When In0.5Ga0.5P (alloy, F-43m) is measured, the band gap is 1.9 eV (295 K). Within HISS+SOC, ordered In₀.₅Ga₀.₅P (space group R3̄m, #166) is found to have a calculated lowest direct bandgap of 0.894 eV.
VWMoGe6 (space group Fmm2) was studied in PET-OMat-S (machine-learned potential), where its softest optical mode frequency at q = 0 (negative if unstable) equals 103.2 cm^-1.
Within HSEsol, an α-RuP₄(010) slab (film thickness 4.7 Å) is found to have a conduction band minimum below the vacuum level of 4.82 eV.
Within MS2, Mg2Hg2Pb3GeAs8 (space group C2) (remark: doubtful: it includes the strain energy of another functional's geometry) is found to have an enthalpy of formation of -0.03 eV/atom.
A phosphorus dopant on an oxygen site (P_O) (site 1 of 3) in a sheet of SnI₂O₆F₂ (1 out of 18) was studied in r2SCAN (remark: doubtful), where its ionization potential (IP) equals 6.74 eV.
A film, in (110) orientation, of RuCo₂Al (approximately 8 Å thick, with Ti on the outermost Al sites) was studied in PBEsol, where its average distance from each atom to its closest neighbor equals 2.448 Å, its out-of-plane distance between the outermost atoms equals 6.362 Å and its separation between a replacement atom and the closest atom in the rest of the thin film equals 2.550 Å.
A neutral Ti-on-Al antisite (next to 8 Mn and 6 Ti) in Ti2Mn4Al3 (space group P-3m1) (36-atom cell) was studied in BEEF-vdW, where its DOS within ~0.4 eV of E_F equals 0.748 states/eV per atom, its spin polarization near the Fermi level equals -47.68 %, its total spin magnetic moment of the cell equals 11 μB and its largest local spin magnetic moment μ_spin equals 1.412 μB.
Within HSE06, the (010) surface of Ti5FeN6 (space group C2/m) (8.9 Å film) (remark: not the ground state) is found to have a work function of 3.23 eV.
Within HSE06, an AgAs₂(001) slab (space group P2₁/c, #14) (film thickness 7.7 Å) (remark: doubtful: it includes the strain energy of another functional's geometry) is found to have a surface energy of 0.88 J/m².
Within HSE06, a cadmium dopant on an aluminum site (Cd_Al) (site 2 of 2) in ordered Sc₀.₅Al₀.₅N (space group P2/m, #10) (1 out of 6) (remark: doubtful: the run may have ended in a false, metastable or unconverged electronic or spin state) is found to have a calculated maximum gap around the Fermi energy of 1.934 eV, a total spin magnetic moment of the cell of 0.000 μB and a largest local spin magnetic moment μ_spin of 0.000 μB.
MgSn₂ (space group C2/m, #12) was studied in r2SCAN, where its shortest nearest-neighbor distance equals 2.951 Å.
A manganese dopant on a phosphorus site (Mn_P) in AgCu₂PS₄ (space group Pmn2₁, #31) (1 out of 4) was studied in HSE06, where its substitution energy E_sub equals 1.08 eV.
cubic Laves phase TiCo₂ was studied in r2SCAN+SOC, where its DOS within ~0.4 eV of E_F equals 1.326 states/eV per atom.
The (001) surface of SrCa2Te3 (space group Immm) (20.4 Å film) was studied in LDA, where its ionization potential (IP) equals 4.54 eV.
Within PBEsol, a Pd₃Ni₄(112̄0) slab (space group R3m, #160) (film thickness 5.2 Å) is found to have a work function of 4.81 eV.
A neutral H interstitial in Fe9PtPdNi (space group Amm2) (24-atom cell) was studied in PBEsol, where its DOS within ~0.4 eV of E_F equals 1.200 states/eV per atom, its spin polarization near the Fermi level equals -26.08 %, its total spin magnetic moment of the cell equals 48.29 μB and its largest local spin magnetic moment μ_spin equals 2.656 μB.
Co₈Si (space group I4/mmm, #139) was studied in SevenNet-0 (machine-learned potential), where its G_VRH equals 66.28 GPa, its Hill Young's modulus E_H equals 180.0 GPa, its C11 equals 321.2 GPa, its C12 equals 127.7 GPa, its C13 equals 188.9 GPa and its C33 equals 250.1 GPa.
Within r2SCAN+rVV10, a zinc dopant on an indium site (Zn_In) (12-fold site) in NiIn₄ (space group R3̄m, #166) (1 out of 28) is found to have a DOS within ~0.4 eV of E_F of 0.426 states/eV per atom.
Within PBEsol, the (110) surface of chalcopyrite AgGaS2 (space group I-42d) (12.0 Å film) is found to have an average distance from each atom to its closest neighbor of 2.307 Å, a film thickness (nucleus to nucleus) of 11.03 Å and a shortest nearest-neighbor distance of 2.169 Å.
IrNi₆Cu₂Ag₃ (space group Immm, #71) was studied in PBEsol, where its magnetization M equals 0.18 μB per atom.
Within evGW@r2SCAN, a neutral niobium self-interstitial (Nbᵢ) in Ba₃MgTaNbO₉ (space group P3m1, #156) (periodic cell with 30 atoms) is found to have a calculated maximum gap around the Fermi energy of 1.851 eV and a calculated occupied-unoccupied gap of 1.388 eV.
Within HSE06, a Ni₅In(100) slab (space group Cmmm, #65) (film thickness 7.3 Å) is found to have a DOS within ~0.2 eV of E_F of 0.265 states/eV per atom, a spin polarization near the Fermi level of 11.90 % and a largest local spin magnetic moment μ_spin of 0.960 μB.
Within r2SCAN, a BaRhIrSn₂(100) slab (space group I4̄m2, #119) (film thickness 4.4 Å) is found to have a work function of 3.76 eV.
Within AM05, a scandium dopant on a niobium site (Sc_Nb) in rhombohedral perovskite KNbO₃ (1 out of 7) (remark: doubtful: it includes the strain energy of another functional's geometry) is found to have a substitution energy E_sub of 2.35 eV.
Within PET-OMAD-S (machine-learned potential), ordered Mg₀.₂Zn₀.₈Zr (space group P4/mmm, #123) is found to have a volume per atom of 18.5 Å³ per atom.
Within HSE06, a SrZnO₂(101̄0) slab (space group P3₁21, #152) (film thickness 16.3 Å) is found to have an average distance from each atom to its closest neighbor of 2.035 Å, a film thickness (nucleus to nucleus) of 15.30 Å and a shortest nearest-neighbor distance of 1.830 Å.
Within r2SCAN, Ca2LaFe3O9 (space group P-3m1) is found to have an enthalpy of formation of -2.44 eV/atom.
NbWSnS6 (space group Cm) was studied in rVV10, where its volume per atom equals 20.9 Å³ per atom.
Within PET-OMAD-S (machine-learned potential), Hf₂Mo₃Si₄ (space group P2₁/c, #14) is found to have a volume per atom of 15.2 Å³ per atom.
RhCo₃Al₄ (space group P4/mmm, #123) was studied in WC, where its DOS within ~0.4 eV of E_F equals 0.457 states/eV per atom.
Within r2SCAN-L, Mo₂PtPd₆ (space group C2/m, #12) (remark: doubtful: it includes the strain energy of another functional's geometry) is found to have an enthalpy of formation of -0.08 eV/atom.
Within PBEsol, ZrNbRuC (space group P6̄m2, #187) is found to have a C33 of 406.3 GPa, a C44 of 54.76 GPa, a ν_VRH of 0.331, a polycrystalline longitudinal elastic wave velocity v_l of 6.225 km s⁻¹, a transverse acoustic velocity v_T in polycrystalline form of 3.131 km s⁻¹ and a θ_D from elastic constants of 431.0 K.